crystal & symmetry & observed & theory & remark & result \\
\hline
TaO & #221 & - & DFT-r2SCAN & - & Re(ε) at 633 nm 2.4; imaginary part of the dielectric function at 633 nm 19 \\
IrPtAl2 & P4/mmm & - & DFT-r2SCAN & - & number of 5d electrons per platinum atom in filled states 9.1; EF-referenced center of mass of the occupied Pt 5d partial DOS -4.73 eV; number of 5d electrons per iridium atom in filled states 8.2; EF-referenced center of mass of the occupied Ir 5d partial DOS -3.94 eV; number of 3p electrons per aluminum atom in filled states 2.2; EF-referenced center of mass of the occupied Al 3p partial DOS -5.56 eV \\
MgAgSn2 & #123 & - & DFT-r2SCAN & - & width of the energy range where the principal components of Re ε differ in sign 0.00 eV; mean ε2 over 800–2500 nm (interband only, no Drude term) 44 \\
alunite (KAl3(SO4)2(OH)6) & - & volume 9.42 Å³/atom (diffraction) & DFT-r2SCAN & - & V/N 9.4 Å^3/atom \\
C12H6O2Br4 & #5 & - & r2SCAN+rVV10 & - & computed minimum direct band gap 3.36 eV \\
LaInBi2 & #123 & - & r2SCAN+rVV10 & - & 450 nm reflectance 51 %; 550 nm reflectance 53 %; 633 nm reflectance 57 %; 650 nm reflectance 58 % \\
K2NaHTe & P4/mmm & - & r2SCAN+rVV10 & - & K-site Vzz -1.04 ×10²¹ V/m²; ηQ(K) 0.09; unsigned quadrupole coupling constant (QCC) of K 1.51 MHz; highest zero-field quadrupole resonance frequency of the K nuclei 0.758 MHz; Na-site Vzz -0.94 ×10²¹ V/m²; ηQ(Na) 0.00 \\
TaNi14Si & #123 & - & DFT-r2SCAN & - & number of 5d electrons per tantalum atom in filled states 4.1; EF-referenced center of mass of the occupied Ta 5d partial DOS -3.69 eV; number of 3d electrons per nickel atom in filled states 8.8; EF-referenced center of mass of the occupied Ni 3d partial DOS -2.25 eV; number of 3p electrons per silicon atom in filled states 3.1; EF-referenced center of mass of the occupied Si 3p partial DOS -5.09 eV \\
Nb4SiC2S & #187 & - & DFT-r2SCAN & - & formation energy -0.76 eV per atom \\
CaSn3(P2O7)2 & P21/c & - & DFT-r2SCAN & - & energy above the convex hull 67 meV per atom; atomization energy per atom 5.19 eV per atom; calculated density 3.96 g/cm^3; energy of formation including the spin-orbit interaction -2.226 eV per atom \\
CsScInCl6 & #149 & - & DFT-HSE06 & - & computed minimum direct band gap 1.09 eV \\
C9H20LiN3O2S & #2 & - & r2SCAN+rVV10 & - & elastic modulus c45 -1.3 GPa; elastic modulus c46 -0.7 GPa; elastic modulus c56 -0.4 GPa \\
Tl2CaCeS4 & #10 & - & r2SCAN+rVV10 shifted to the HSE06 gap & - & computed absorption edge offset above Eg 0.81 eV; absorption threshold for vertical transitions at α = 10 μm⁻¹ 2.55 eV; α_direct at λ = 589 nm 2.2 per μm; limiting efficiency of a 0.5-micrometre-thick solar cell based on the direct absorption spectrum 12.7 % \\
La2AuZnSi2 & P-6m2 & - & DFT-r2SCAN & - & modulus of hydrostatic compression 84.7 GPa \\
AgAl6 & #166 & - & DFT-r2SCAN & - & V/N 16.1 Å^3/atom \\
Sc2Zn15Ga2 & #166 & - & DFT-r2SCAN & - & Sc-site Vzz 0.81 ×10²¹ V/m²; ηQ(Sc) 0.00; unsigned quadrupole coupling constant (QCC) of Sc 4.30 MHz; highest zero-field quadrupole resonance frequency of the Sc nuclei 0.922 MHz; Ga-site Vzz -7.09 ×10²¹ V/m²; ηQ(Ga) 0.00 \\
Sc2Fe3Ru & #166 & - & DFT-r2SCAN & - & log-log slope of magnetic moment versus volume 1.06; modulus of hydrostatic compression 131 GPa \\
Sr8Co3N8 & #12 & - & DFT-r2SCAN & - & nearest-neighbour bond length d(Co–N) 1.77 Å; nearest-neighbour bond length d(Sr–N) 2.53 Å \\
C12H8N4NiO2 & #14 & - & r2SCAN+rVV10 & - & mh* normal to the bc plane 2.2 m0; m*h,∥c 30 m0; hole effective mass along [010] 31 m0 \\
Mg2AlSn & #139 & - & DFT-r2SCAN & - & Im ε_inter at ħω = 0.5 eV 54; Im ε_inter at ħω = 0.75 eV 15; Im ε_inter at ħω = 1 eV 25; Im ε_inter at ħω = 1.25 eV 15; Im ε_inter at ħω = 1.5 eV 35; Im ε_inter at ħω = 2 eV 32 \\
GaTiI4 & C2/m & - & r2SCAN+U+rVV10 & - & avg. Bader charge (Ga) 0.57 e; avg. Bader charge (Ti) 1.60 e; avg. Bader charge (I) -0.54 e \\
ordered CdSnSb0.5P1.5 & #5 & - & r2SCAN+rVV10 shifted to the HSE06 gap & - & computed absorption edge offset above Eg 0.12 eV; absorption threshold for vertical transitions at α = 10 μm⁻¹ 1.97 eV; α_direct at λ = 589 nm 18 per μm; limiting efficiency of a 0.5-micrometre-thick solar cell based on the direct absorption spectrum 24.0 % \\
Sr2CeZrO6 & #14 & - & DFT-r2SCAN & - & electron effective mass for density of states calculations 49 m0; electron effective density of states (Nc) at 300 K 8.6e+21 cm^-3; energy difference between the first and second conduction bands 0.00 eV; effective mass (holes) 4.9 m0; hole DOS mass mdh 15 m0; effective density of states at the valence band edge at 300 K 1.5e+21 cm^-3 \\
CuAgAl2 & #123 & - & DFT-r2SCAN & metallic, and in good metals electrons carry most of the heat & K/G 7.41; compressional wave velocity 4.52 km s⁻¹; transverse wave speed cT 1.53 km s⁻¹; average speed of sound 1.74 km s⁻¹; Debye characteristic temperature 211 K; amorphous limit of the lattice thermal conductivity 0.70 W/(m K) \\